Computed values

With revM06, we obtain for kesterite-type Cu₂GeTe₄Zn (-1.5% (001) biaxial strain) (remark: doubtful) a calculated E_g^dir of 2.455 eV. Calculations on half-Heusler IrSbTi (ε_[110] = +1.2%, uniaxial) with AM05 yield a calculated E_g^dir of 1.674 eV. In the lab, unstrained IrSbTi (F-43m) shows a smallest direct gap of 2.4 eV (powder, diffuse reflectance). Calculations on tetragonal C₃GeSi₄ in I-42m with AM05 (remark: doubtful: the gap is so narrow that the bands may be crossed or inverted) yield a calculated E_g^dir of 0.044 eV. With HSE06, we obtain for MgSeO4 in I-4 a calculated E_g^dir of 6.271 eV. Calculations on orthorhombic ordered Ga₀.₂Al₀.₈As in Imm2 with HSE06 yield a calculated E_g^dir of 2.201 eV. With HSE06, we obtain for brownmillerite In₂O₅Sr₂ in Ima2 (ε = +2% along [001], all other strain components zero) a calculated E_g^dir of 2.315 eV. Calculations on LaGaO2S in P4mm with HSE06+D3 yield a calculated E_g^dir of 2.625 eV. Calculations on monoclinic Br₃ClH₃I₂Li₃ in Cm (under biaxial strain of +1% in the (001) plane, other dimensions fixed) with HSE06 yield a calculated E_g^dir of 5.271 eV.